DFT results

formula, symmetry, case, method, calculated band-gap energy [eV], lab value
SnSiO4, "Pnc2, No. 30", -, LDA, 2.33, -
KMgBi, P4/nmm, -, GW (G0W0 from r2SCAN), 1.31, "band gap = 0.02 eV (single crystal, 5.2 K, scanning tunnelling spectroscopy)"
rutile GeO2, P42/mnm, +0.8% uniaxial strain along [001], HSE06, 3.60, "unstrained GeO2 (rutile, P42/mnm): band gap = 4.68 eV (10 K, optical absorption)"
Ba3SrO3, "R3m, No. 160", -, GW (G0W0 from PBE), 0.49, -